Simulation summary

compound & symmetry & case & theory & remark & V/N [Å³/atom] & experiment \\
\hline
Mg$_2$Ir$_2$Ga$_3$ & C2/m & -1.2% equibiaxial strain in (001) & PET-OMat-S (machine-learned potential) & - & 17.2 & - \\
RaSrBiSbO6 & F-43m & - & MS-PBEl & - & 16.1 & - \\
YCoZn$_4$ & F$\bar{4}$3m & under an applied pressure of 10 GPa & PET-MAD-S 1.6 (machine-learned potential) & - & 14.0 & - \\
C$_{12}$H$_{12}$S$_4$ & P2$_1$/c & under an applied pressure of 2 GPa & HSE06+D3(BJ) & - & 9.0 & C12H12S4 (P21/c) at ambient pressure: volume 10.66 Å³/atom (296 K, diffraction) \\
Mg$_2$Sc$_2$Hf & I4/mmm & - & OFR2 & - & 22.6 & - \\
Cs$_2$CaSnO$_4$ & P2/m & - & r2SCAN meta-GGA & - & 17.6 & - \\
Sb$_3$Se$_4$ & R$\bar{3}$m & - & DFT-LDA & - & 26.4 & - \\
BaPdSb2 & Cmcm & - & PET-MAD-S 1.6 (machine-learned potential) & - & 28.4 & - \\
NaLaNiCuAs$_2$ & P$\bar{6}$m2 & +1.6% equibiaxial strain in (0001) & DFT (PBEsol) & - & 20.1 & - \\
HgSe & P63/mmc & - & DFT (PBEsol) & - & 27.9 & HgSe (F-43m): volume 28.07 Å³/atom (diffraction) \\
TaNbPd$_6$ & P2$_1$/m & under an applied pressure of 4 GPa & DFT (PBEsol) & - & 14.7 & - \\
TiTaMo$_5$ & Fmm2 & - & EAM (force field) & - & 16.2 & - \\
Al$_5$P$_2$AsSb$_2$ & R3m & R3m-ordered, unlike-pair fraction 29% & PET-MAD-S 1.6 (machine-learned potential) & - & 24.4 & - \\
Sr$_4$Zn$_2$N$_2$AsP & Pm & - & r2SCAN meta-GGA & - & 22.2 & - \\
W2S3Se & R3m & R3m order with 15% unlike pairs & PET-OMAD-S+D3(BJ) (machine-learned potential) & - & 17.0 & - \\
Na3SiTe3 & C2/m & - & SevenNet-0 (machine-learned potential) & - & 31.7 & Na3SiTe3 (P21/c): volume 30.87 Å³/atom (diffraction) \\
VCo$_2$ & Fd$\bar{3}$m & - & MACE-MPA-0 (machine-learned potential) & - & 11.7 & - \\
Au7Ni2Sn2Sb & P-3m1 & at 12 GPa & PET-OMat-S (machine-learned potential) & - & 16.8 & - \\
Hf$_3$Rh$_5$ & Pbam & - & r2SCAN meta-GGA & - & 16.1 & volume 15.90 Å³/atom (diffraction) \\
Y$_6$ScGaN$_8$ & P2/m & - & HSE06 hybrid DFT & - & 13.5 & - \\
NaCa2Ga4 & Immm & -1.5% biaxial strain in the (100) plane & MACE-MPA-0 (machine-learned potential) & doubtful: it relaxed to a cell whose proportions differ from the given one's by over 8% & 23.5 & - \\
Ti2Si2MoC5 & P3m1 & P3m1 order with 25% unlike pairs & DFT (PBEsol) & - & 11.8 & - \\
GdLu$_5$N$_6$ & C2/m & - & DFT (PBEsol) & - & 13.3 & - \\
Au$_2$HgSiS$_2$Se$_2$ & Fmm2 & - & PET-OMat-S+D3(BJ) (machine-learned potential) & - & 23.5 & - \\
Sr$_2$CoGe & R3m & - & SG4 & - & 30.0 & - \\
W$_2$B$_3$ & Imm2 & - & r2SCAN meta-GGA & - & 9.7 & - \\
MgPb$_2$Sn$_2$Te$_5$ & R3m & - & r2SCAN meta-GGA & - & 32.2 & - \\
C17Fe5NiO16 & P-1 & - & HSE06+D3 & - & 14.9 & volume 15.32 Å³/atom (296 K, diffraction) \\
W2C & P-31m & - & PET-OMat-S (machine-learned potential) & - & 12.7 & - \\
Ge3Sn3Se4Te2 & C2/m & - & r2SCAN meta-GGA & - & 27.0 & - \\
Hf$_2$TiTe$_6$ & C2/m & - & rev-vdW-DF2 & - & 28.8 & - \\
HfSTe & Aem2 & - & rev-vdW-DF2 & - & 26.6 & - \\